fergusonite-type YVO₄, Na_Y center, 1 out of 4; GAM (remark: doubtful: it includes the strain energy of another functional's geometry); energy of substitution 8.26 eV
NbIr in P4/mmm, Li substituting for Ir, 1 in 16; PET-OMat-S (machine-learned potential); energy of substitution 1.51 eV
Ba₂Ca₂P₂O in I4/mmm, #139; SevenNet-0 (machine-learned potential); incompressibility 50 GPa
Ga2SeS in R3m, sheet, 3 layers; rev-vdW-DF2; average electron effective mass 0.17 m₀
CuGePSe in R3m, (11-20) surface, 5.8 Å film; LDA (remark: doubtful: it includes the strain energy of another functional's geometry); E_surf 0.73 J/m2
Pt₈PdCu₂ in P1̄, #2; HSE06; density of states within about 0.4 eV of the Fermi energy 0.753 states/eV per atom
Ca₂BiSbO₆ in R3̄, #148, Sn_Sb center, 1 out of 4; HLE17 (remark: doubtful); total spin moment per cell 0.412 μB; largest local spin magnetic moment μ_spin 0.030 μB
RbI₃ in Pnma, #62; PBEsol; formation energy -1.02 eV atom⁻¹ [measured: formation enthalpy = -82.8 kcal/mol (298 K)]
Ga₂NP in P4̄m2, #115, C_N center, 1 out of 8; r2SCAN; calculated largest spacing between adjacent energy levels near the Fermi level 0.779 eV; calculated energy gap between occupied and unoccupied states 0.000 eV
α-cristobalite SiO2 in P41212, (001) surface, 12.3 Å film; HSE06; calculated minimum direct band gap 5.565 eV [measured: bulk SiO2 (P42/mnm): optical gap = 8.75 eV (single crystal, 290 K, optical absorption threshold)]
CmAs(001) slab in Fm3̄m, #225, 14.5 Å thick; optB86b-vdW+SOC; work function φ 4.02 eV
Pd₂NiTe₂(010) slab in Ibam, #72, 5.6 Å thick; MACE-MPA-0 (machine-learned potential); E_surf 0.20 J/m2
H₂P₂ZrO₆ in P3̄, #147, isolated sheet, 2 ML; r2SCAN; electron affinity (EA) 1.83 eV
TaCoAl₅ in P4/mmm, #123, Ru_Co center, 1 out of 4; SG4; density of states within about 0.4 eV of the Fermi energy 0.468 states/eV per atom
Ti₆Mo₂SiC₃ in C2, #5, neutral V_Mo center, supercell size: 24 atoms; OFR2; density of states within about 0.4 eV of the Fermi energy 0.761 states/eV per atom
Ta3MoW2Al2 in I4mm; HSE06; calculated band-gap energy 0.00 eV